Computed values

PBEsol+D3(BJ) run on MgI2 (R-3m, rhombohedral), under biaxial strain of -1.5% in the (0001) plane finished: V/N = 31 A^3/atom; vs measured: unstrained MgI2 (P-3m1): volume = 34.18 Å³/atom (150 K, diffraction)
MACE-MPA-0 (machine-learned potential) run on Ba2SrHf3O9 (P4/mmm, tetragonal) finished: Voigt–Reuss–Hill shear modulus = 97.21 GPa, Young's modulus (Voigt–Reuss–Hill average) = 242.7 GPa, C11 = 311.4 GPa, C12 = 87.05 GPa, C13 = 85.21 GPa, C33 = 310.0 GPa
DFT-PBEsol run on Si2CGe (R3m, rhombohedral), under biaxial strain of -1.6% in the (0001) plane finished: density of states within about 0.2 eV of the Fermi energy = 0.228 states/eV per atom
DFT-PBEsol run on Sr2PNbTe6 (P-3m1, trigonal) finished: ΔE_f = -0.6 eV atom⁻¹
GFN1-xTB (tight binding) run on B2NP (R3m, rhombohedral) finished: average electron effective mass = 0.70 m_e
DFT-PBEsol run on ZrN (P6_3/mmc, hexagonal), under biaxial strain of -0.8% in the (0001) plane finished: lowest zone-centre optic mode frequency (negative when imaginary) = 183.9 cm⁻¹
DFT-PBE run on MoVSe4 (Cmmm, orthorhombic) finished: density = 6.054 g/cm^3, mean nearest-neighbour distance = 2.476 Å, a-axis lattice constant = 8.620 Å, cell length b = 8.738 Å, c-axis length = 3.371 Å, avg. NN distance at the Mo site (6 neighbors) = 2.522 Å
DFT-PBE run on BaCaV2O6 (P-6m2, hexagonal) finished: density = 4.741 g/cm^3, mean nearest-neighbour distance = 2.120 Å, a-axis lattice constant = 5.675 Å, c-axis length = 4.713 Å, avg. NN distance at the V site (6 neighbors) = 1.941 Å